compound & symmetry & case & theory & remark & result & experiment \\
\hline
W2Nb2CN3 & Pm, no. 6 & - & PBEsol & - & resistivity at 300 K 17.0 μΩ cm & - \\
ordered MgS0.25Se0.75 & R3m, no. 160 & - & MACE-MPA-0 (machine-learned potential) & - & volume 26.2 Å³/atom & - \\
Mg2SbN & R-3m & - & r²SCAN & without LO-TO splitting & highest zone-center phonon 488 cm-1 & - \\
SnAu2BaSe4 & I222, no. 23 & - & PBEsol & - & electron effective mass 0.43 m_e & - \\
Pt3S2Se2Te2 & Cm, no. 8 & - & HSE06 & - & density of states within about 0.4 eV of the Fermi level 0.197 states/eV per atom & - \\
hexagonal La2O3 & P-3m1 & +1% uniaxial strain along [1-100] & vdW-DF-cx & - & volume 16.1 Å³/atom & unstrained La2O3 (Ia-3): volume = 18.62 Å³/atom (diffraction) \\
ordered InAs0.8Sb0.2 & R3m, no. 160 & - & r2SCAN-L & - & computed band gap 0.00 eV & - \\
RhLaP & I41md, no. 109 & -2.4% uniaxial strain along [110], other dimensions held & HSE06 & without LO-TO splitting & highest zone-center phonon 340 cm-1 & - \\
ordered BeGeP1.5Sb0.5 & C2, no. 5 & - & mBEEF & - & volume 18.9 Å³/atom & - \\
In2NP & P3m1 & -1.5% biaxial strain in the (0001) plane & SevenNet-0+D3(BJ) (machine-learned potential) & - & volume 19.9 Å³/atom & - \\
AuPd2RhMg4 & R-3m, no. 166 & +1% uniaxial strain along [0001] & PBEsol & - & computed band gap 0.00 eV & - \\
Hf2GaN & P63/mmc & - & PBEsol & - & formation energy -1.23 eV/atom & - \\
ordered Na0.5Li0.5ScSe2 & I-4, no. 82 & - & PBEsol & - & elastic Debye temperature 146.7 K & - \\
Mo2NbSe2Te4 & P-6m2, no. 187 & - & optB88-vdW & doubtful: it includes the strain energy of another functional's geometry & formation energy -0.40 eV/atom & - \\
NbWS2Se2 & P-6m2, no. 187 & - & SevenNet-l3i5 (machine-learned potential) & doubtful: it includes the strain energy of another functional's geometry & formation energy -0.77 eV/atom & - \\
LaAuO & P4/nmm & - & vdW-DF & - & lowest optical phonon at the zone centre (negative if imaginary) 46.47 cm⁻¹ & - \\